Within HSE06@PBE, GaAlSb2 (R3m) is found to have a theoretical band gap of 0.9 eV.
Within r2SCAN+SOC, α-MoB2 (11-20) (P6/mmm, No. 191) (d_slab = 10.6 Å) is found to have a theoretical band gap of 0.0 eV. Measurements on bulk MoB2 (hexagonal, P6/mmm) find a band gap of 0 eV (metallic, no gap).
A sheet of Mo2Se3Te was studied in PBE0@PBE, where its theoretical band gap equals 2.6 eV.
Within HSE06@PBE, ordered Ge0.125Si0.875 (Cmm2, No. 35) is found to have a theoretical band gap of 0.7 eV.
A two-dimensional structure of CdCl2 (P-4m2, No. 115) (thickness of 3 layers) was studied in PBE0@PBE (remark: doubtful: the cell may not be fully relaxed), where its theoretical band gap equals 5.3 eV. As measured, bulk CdCl2 (phase not stated) has a band gap of 6.7 eV (35 K, approximate, onset of interband transition above exciton peak, reflectance).
The (110) surface of rock-salt NaBr (Fm-3m) (8.5 Å film) was studied in GGA-PBE, where its theoretical band gap equals 3.7 eV. Experiment gives bulk NaBr (Fm-3m) a band gap of 7.4 eV.
ordered Hf0.5Ti0.5Si (010) (P21/m, No. 11) (d_slab = 3.7 Å) was studied in WC, where its theoretical band gap equals 0.0 eV.
Within HSE06@PBE, SnSi2 (010) (Imm2, No. 44) (18.6-Å-thick slab passivated with hydrogen) is found to have a theoretical band gap of 1.0 eV.
Within GGA-PBE, a (001)-oriented slab of YSb (~12 Å thick, outermost Y replaced by La) is found to have a theoretical band gap of 0.0 eV.
Within rev-vdW-DF2, Ni3Cl5Br (Cm, No. 8) is found to have a theoretical band gap of 0.6 eV.
Within PBE0@PBE, SnCs2I6 double perovskite is found to have a theoretical band gap of 1.7 eV.
Within PBE0@PBE, a sheet of InS (P63/mmc) (1 layer) is found to have a theoretical band gap of 3.4 eV. In the lab, bulk InS (orthorhombic, Pnnm) shows a band gap of 1.9 eV.
Within HSE06@PBE, Zn3SSe2 (100) (Cmc21, No. 36) (d_slab = 11.7 Å) is found to have a theoretical band gap of 3.2 eV.
tetragonal HfO2 (100) (d_slab = 3.6 Å) was studied in HSE06@PBE, where its theoretical band gap equals 5.6 eV. As measured, bulk HfO2 (phase not stated) has a band gap of 5.68 eV (approximate value).
Mg3HgS2Se2 (P3m1, No. 156) was studied in GGA-PBEsol, where its theoretical band gap equals 1.1 eV.
The (010) surface of Al4As3Sb (Cm) (10.4 Å film) was studied in HSE06@PBE, where its theoretical band gap equals 1.3 eV.
Within HSE06@PBE, wurtzite CdTe (11-20) (P63mc, No. 186) (d_slab = 9.2 Å) is found to have a theoretical band gap of 2.4 eV. Measurements on CdTe (wurtzite, P63mc) find a band gap of 1.53 eV (nanostructure, micro-photoluminescence).
TiVSi4 (P21/m) was studied in GGA-PBE, where its theoretical band gap equals 0.0 eV.
Within PBE+D3(BJ), a sheet of SnO (Pmn21) (4 layers) is found to have a theoretical band gap of 1.5 eV. In the lab, SnO (P4/nmm) shows an optical gap of 4.2 eV (nanostructure, 1 layer, electron energy-loss onset).
SnCu3 (0001) (P63/mmc, No. 194) (d_slab = 8.5 Å) was studied in GGA-PBEsol, where its theoretical band gap equals 0.0 eV. When bulk SnCu3 (phase not stated) is measured, the band gap is 0 eV (a metal, no gap).
Within LAK, a two-dimensional structure of GeBiSbSe4 is found to have a theoretical band gap of 1.1 eV.
Zn2Mg2S3Se (P3m1, No. 156) was studied in GGA-PBEsol, where its theoretical band gap equals 1.8 eV.
Within HSE, spinel MgY2S4 is found to have a theoretical band gap of 2.8 eV. Measurements on MgY2S4 (monoclinic) find a band gap of 2.38 eV.
The (0001) surface of SnO2 (P3121) (6.3 Å film) was studied in HSE, where its theoretical band gap equals 2.9 eV. Experimentally, bulk SnO2 (phase not stated) has a band gap of 3.6 eV (macroscopic bulk).